First-principles data

beta-CuSe, -0.8% biaxial strain in the (001) plane / PET-OMAD-S (machine-learned potential) / mean atomic volume: 19 A^3/atom [experimental value: unstrained CuSe (P63/mmc): volume 19.31 Å³/atom (diffraction)]
Sb<sub>2</sub>O<sub>3</sub> [Fd-3m], +1% biaxial strain in the (001) plane, other dimensions held / HSE06@PBE / calculated lowest direct bandgap: 4.258 eV [experimental value: unstrained Sb2O3 (Pccn): band gap 3.32 eV (powder, UV-Vis diffuse reflectance)]
Y<sub>2</sub>O<sub>3</sub> [P2<sub>1</sub>/m], -0.75% biaxial strain in the (010) plane / DFT (PBE) / harmonic average of the effective mass of holes over crystal directions: 1.189 m0
SrK<sub>4</sub>Se<sub>2</sub>F<sub>2</sub> [P4/mmm], +2.4% uniaxial strain along [001], other dimensions held / DFT-LDA / strain energy E<sub>s</sub>: 0.322 meV per atom / uniaxial stress (tension positive): 0.115 GPa
NbTaO<sub>5</sub> [Pmm2], +1% uniaxial strain along [001] / DFT (PBE) / distance from oxygen to the furthest atom in its first coordination sphere: 2.222 Å / ⟨ε<sub>⊥</sub>⟩: -0.356 %
HfGeSi<sub>2</sub>O<sub>8</sub> [Pm] / DFT (PBE) / D<sub>calc</sub>: 6.281 g/cm3 / avg. NN distance r<sub>NN</sub>: 1.853 Å / a: 4.426 Å / b-axis length: 2.891 Å / lattice constant c: 8.994 Å / angle β between the conventional lattice vectors a and c: 90.02 deg
Ga2BP3 [P3m1] / DFT-LDA / effective mass of electrons: 0.37 m0
AlB5N3As3 [Cm] / GFN1-xTB (tight binding) (remark: without LO-TO splitting) / ω<sub>max</sub>(Γ): 872 cm^-1